H3PO4 [P21/c] by BLYP (remark: it relaxed far from the starting structure) => formation enthalpy -1.47 eV per atom [measured: formation enthalpy = -1279 kJ/mol (298.15 K)]
AuCu3-type LuPt3 by r²SCAN => lattice parameter a 4.068 angstrom [measured: a = 4.027 Å (X-ray powder diffraction)]
Ni3TeO6 (nickel orthotellurate) [R3, No. 146] by r²SCAN => spin magnetic moment of Ni 1.63 μB [measured: ordered moment = 2.03 μB (for Ni, neutron powder diffraction)]
β-RuP4 [P-1], on the r2SCAN structure by QSGW with the vertex => calculated minimum vertical gap between the valence and conduction bands 1.93 eV [measured: band gap = 0.64 eV (h, triclinic, powder, 400 to 550 K, thermal gap, twice the resistivity activation energy, resistivity vs temperature)]
Ba2TiO4 (barium orthotitanate) [P21/c, No. 14] by r²SCAN+rVV10 => calculated band gap 4.78 eV
rock salt vanadium nitride by PET-OMat (a learned potential that was trained on PBE), at its own relaxed structure and not DFT's => formation enthalpy -0.98 eV per atom [measured: formation enthalpy = -217.3 kJ/mol, or -1.126 eV/atom (B1)]
γ-copper(I) bromide by r²SCAN+D4 => top Γ-point phonon frequency ν_max with the long-range dipole-dipole (LO-TO) correction 163 cm⁻¹, ν_LO(Γ) 163 cm⁻¹ [measured: zone-centre LO phonon = 170 cm⁻¹ (zincblende, 40 K)]
RbAuCl4 [C2/c] by revPBE => formation enthalpy -0.94 eV per atom [measured: formation enthalpy = -614 kJ/mol (isoperibol solution calorimetry)]